When Ba2Li2CS (P-6m2) is calculated with DFT (LDA) (remark: doubtful: it includes the strain energy of another functional's geometry), the formation energy is -0.5 eV per atom.
We ran DFT-PBE on In3NAsSb (P3m1) and found that its lowest optical phonon at the zone centre (negative if imaginary) is 31.06 cm⁻¹.
We ran DFT-PBE on Nb3CN2 (P-6m2) and found that its bulk modulus is 296 GPa.
We ran DFT (LDA) on a substitutional tungsten impurity at the osmium site (W_Os) in double perovskite Ba2LiOsO6 (1 in 4) and found that its lattice constant a is 7.999 Å, its mean distance from the doped site to its 6 nearest neighbours is 1.926 Å and its change in volume per atom is 0.757 %.
Measurements on Ru2P (Pnma) find a = 5.902, b = 3.859, c = 6.896 Å (diffraction, on the paper's own axes) and a density of 9.855 g/cm³ (x-ray). We ran DFT-PBEsol on Ru2P (Pnma) and found that its lattice constant a is 5.826 Å, its lattice constant b is 3.836 Å, its lattice constant c is 6.928 Å, its density is 10.00 g/cm³, its mean distance to the nearest neighbour is 2.271 Å and its shortest distance between two atoms is 2.258 Å.
We ran DFT-PBE on neutral antisite zirconium on the titanium sublattice (Zr_Ti) in Pb3ZrTi2O9 (Cmm2) (30-atom cell) and found that its largest shift of a host atom is 0.139 Å.
When In4Al2B2Sb3As5 (Amm2) is calculated with DFT-PBEsol (remark: doubtful: it includes the strain energy of another functional's geometry), the formation energy is 0.0 eV per atom.
When a substitutional aluminum impurity at the boron site (Al_B) in a sheet of BP (1 in 16) is calculated with optB86b-vdW (remark: doubtful: it includes the strain energy of another functional's geometry), the substitution energy is 1.1 eV.
We ran BLYP on the (10-10) surface of NiAs-type CrSe (P63/mmc) (13.1 Å film) (remark: not the ground state) and found that its density of states within about 0.2 eV of the Fermi level is 0.424 states/eV per atom, its spin polarisation near the Fermi level is 51.22 % and its largest spin moment on one atom is 4.036 μB.
When the (100) surface of Ca2Au2Pb (P4/mbm) (4.0 Å film) is calculated with DFT (LDA), the surface energy is 1.2 J/m².
When the (010) surface of VW2CN2 (Amm2) (5.7 Å film) is calculated with PET-OMat-S (machine-learned potential), the surface energy is 2.5 J/m².
When the CaGa2 (10-10) surface (P63/mmc) (15.3 Å film) is calculated with DFT-PBEsol, the density of states within about 0.2 eV of the Fermi level is 0.478 states/eV per atom.
When an isolated sheet of InSbSeTe2 (R3m) (1 layer) is calculated with revPBE+D3(BJ) (remark: doubtful), the ionization energy is 5.3 eV.
As measured, BN (cubic, F-43m) has an electron affinity of -0.3 eV. We ran r2SCAN+rVV10 on an isolated sheet of BN (P-6m2) (2 layers) (remark: doubtful) and found that its electron affinity is 1.1 eV.
When ZnSnO2 (Cm) is calculated with DFT-PBEsol, the electron effective mass is 0.20 electron masses.
We ran DFT (LDA) on the neutral tellurium vacancy (V_Te) in Zr3Te2S (R32) (24-atom cell, from the pure elements) (remark: doubtful: it includes the strain energy of another functional's geometry) and found that its formation energy is 4.4 eV.